Co-Cu-Al compound CoCuAl [F-43m, No. 216]; PET-OMat-S (machine-learned potential); volume: 14.1 Å³ per atom
Ru3Al2Si [P-3m1]; DFT (PBEsol); volume: 12.8 Å³ per atom
Ag2P2Te3S3 [Cm, No. 8]; DFT (PBE); volume: 28.7 Å³ per atom
NbAsBr [Cm, No. 8]; DFT (PBE) (remark: doubtful: the cells may differ in a second way, such as a distortion that only some of them made, so their differences needn't come from the stated change); volume: 24.2 Å³ per atom
Ge3Si2 [Cm]; DFT-LDA; volume: 21.2 Å³ per atom
W-Ta compound WTa2 [Fmmm, No. 69]; DFT (PBEsol); volume: 16.9 Å³ per atom
Pt2STe3 [P3m1]; PBE+D3(BJ); volume: 22.0 Å³ per atom
CdZnTe2 [Cm]; DFT (r2SCAN); volume: 31.7 Å³ per atom
Fe-Co-Ni compound FeCoNi [I4mm, No. 107]; DFT (PBEsol); volume: 10.6 Å³ per atom
rock salt AgCl; DFT (PBEsol); volume: 20.2 Å³ per atom [expt.: volume 21.33 Å³/atom (diffraction)]
Janus PtSSe; optB88-vdW (remark: doubtful: it relaxed to a cell whose proportions differ from the given one's by over 8%); volume: 20.2 Å³ per atom
MgCd2Zn3O6 (magnesium cadmium zinc oxide) [R3, No. 146]; DFT (PBEsol); volume: 13.1 Å³ per atom
CdZn3Te4 (cadmium zinc telluride) [Pm, No. 6]; DFT-LDA; volume: 28.8 Å³ per atom
ZnCdSe2 (zinc cadmium selenide) [P-4m2, No. 115]; PBE+D3(BJ); volume: 25.3 Å³ per atom
Al-Ni compound AlNi [C2/m, No. 12]; DFT (PBEsol); volume: 12.6 Å³ per atom [expt.: AlNi (Pm-3m): volume 11.96 Å³/atom (diffraction)]
TaVMo8Ge3Si3 [C2, No. 5]; DFT (PBE); volume: 14.8 Å³ per atom